{"compound": "monoclinic Ga6PNAs3Sb", "space_group": "Cm, #8", "system": "(010)-plane biaxial strain: -1%", "method": "PBE", "a-axis length [Å]": 16.95, "b lattice parameter [Å]": 3.980, "c [Å]": 7.859, "D_calc [g/cc]": 5.212, "⟨dNN⟩ [Å]": 2.315, "minimum distance from As to its nearest neighbors [Å]": 2.403}
{"compound": "tetragonal YPbPS", "space_group": "P4/mmm, #123", "method": "PBE", "a-axis length [Å]": 4.106, "c [Å]": 5.835, "D_calc [g/cc]": 6.063, "⟨dNN⟩ [Å]": 2.903, "minimum distance from S to its nearest neighbors [Å]": 2.903, "maximum first-shell S–neighbour separation r_max [Å]": 2.917}
{"compound": "AgNO2", "space_group": "Imm2", "method": "PBEsol", "remark": "doubtful", "a-axis length [Å]": 3.328, "b lattice parameter [Å]": 6.415, "mean distance d_avg of the 7 nearest atoms from the Ag site [Å]": 2.557, "measured": "a = 3.528, b = 6.172, c = 5.181 Å (diffraction, on the paper's own axes)"}
{"compound": "cubic dicobalt silicide", "space_group": "Fm-3m, #225", "system": "AFM, alternating (001) planes", "method": "PBE", "a-axis length [Å]": 5.270, "D_calc [g/cc]": 6.625, "⟨dNN⟩ [Å]": 2.282, "measured": "Co2Si (Pnma): density 7.46 g/cm³ (X-ray)"}
{"compound": "monoclinic HfTiSi8C10", "space_group": "Cm, #8", "method": "PBE", "a-axis length [Å]": 5.458, "b lattice parameter [Å]": 16.05, "c [Å]": 5.457, "D_calc [g/cc]": 4.210, "⟨dNN⟩ [Å]": 1.910, "angle between the a and c axes of the conventional cell [°]": 109.5}
{"compound": "tetragonal TiWCo6", "space_group": "P4/mmm, #123", "method": "PBE", "a-axis length [Å]": 5.057, "c [Å]": 3.587, "D_calc [g/cc]": 10.59, "⟨dNN⟩ [Å]": 2.522, "minimum distance from Ti to its nearest neighbors [Å]": 2.529, "maximum first-shell Ti–neighbour separation r_max [Å]": 2.539}
{"compound": "LiCd5O3F5", "space_group": "R3m", "method": "PBEsol", "a-axis length [Å]": 6.697, "c [Å]": 16.11, "D_calc [g/cc]": 5.669, "⟨dNN⟩ [Å]": 2.146, "minimum distance from O to its nearest neighbors [Å]": 2.130, "maximum first-shell O–neighbour separation r_max [Å]": 2.239}
{"compound": "monoclinic Al5BN3P3", "space_group": "Cm, #8", "system": "at 3 GPa", "method": "PBEsol", "a-axis length [Å]": 12.39, "b lattice parameter [Å]": 3.330, "c [Å]": 8.186, "D_calc [g/cc]": 2.879, "⟨dNN⟩ [Å]": 1.935, "minimum distance from Al to its nearest neighbors [Å]": 1.832}
{"compound": "half-Heusler titanium cobalt antimonide", "space_group": "F-43m, #216", "system": "(111)-plane biaxial strain: +2.4%", "method": "PBE", "a-axis length [Å]": 5.948, "D_calc [g/cc]": 7.221, "⟨dNN⟩ [Å]": 2.503, "minimum distance from Co to its nearest neighbors [Å]": 2.482, "maximum first-shell Co–neighbour separation r_max [Å]": 2.606, "lattice strain perpendicular to the (111) planes [%]": -1.864, "measured": "unstrained TiCoSb (C1b half-Heusler, F-43m): a = 5.883 Å (X-ray powder diffraction)"}
{"compound": "CdFeTa2O7", "space_group": "Ima2", "method": "PBE+U", "a-axis length [Å]": 7.375, "b lattice parameter [Å]": 10.44, "c [Å]": 7.439}
{"compound": "Si2SbAsTe5", "space_group": "P3m1", "system": "P3m1 order with 40% unlike pairs", "method": "rev-vdW-DF2", "a-axis length [Å]": 4.136, "c [Å]": 16.88, "D_calc [g/cc]": 5.915, "⟨dNN⟩ [Å]": 2.885}
{"compound": "Na3ScI6", "space_group": "Fm-3m", "system": "at 4.5 GPa", "method": "PBE", "a-axis length [Å]": 11.18, "D_calc [g/cc]": 4.163, "⟨dNN⟩ [Å]": 3.007, "minimum distance from Na to its nearest neighbors [Å]": 2.827, "maximum first-shell Na–neighbour separation r_max [Å]": 3.952, "relative volume change [%]": -17.85}